Computed values

In experiments on Fe (Im-3m), the volume is 11.70 Å³/atom (8 K, diffraction).
Task: estimate the DFT-LDA result for Fe in Im-3m.
Answer: V/N 10.4 A^3/atom

Q: What does GFN1-xTB (tight binding) give for Co₃NiSi₈ in R3̄m?
A: The V/N is 13.9 A^3/atom.

Task: estimate the PET-OMat-S (machine-learned potential) result for Cd5S3Te2 in R3m.
Answer: V/N 30.0 A^3/atom

Q: What does PET-MAD-S 1.6 (machine-learned potential) give for Sr₂HfSnO₆ in P4/mmm (under 6 GPa)?
A: The V/N is 13.2 A^3/atom.

Q: What does GGA-PBE give for WCrO₆ in Fm3̄m (remark: doubtful)?
A: The V/N is 12.9 A^3/atom.

As measured, unstrained ZnTa2O6 (Pbcn) has a volume of 11.32 Å³/atom (diffraction).
Task: estimate the GGA-PBE result for ZnTa2O6 in P42/mnm (-1.6% uniaxial strain along [110]).
Answer: V/N 11.7 A^3/atom

Q: What does PBE+D3(BJ) give for monoclinic indium(II) selenide?
A: The V/N is 25.9 A^3/atom.

As measured, VN (Fm-3m) has a volume of 8.77 Å³/atom (diffraction).
Task: estimate the GGA-PBE result for WC-type vanadium(III) nitride.
Answer: V/N 8.6 A^3/atom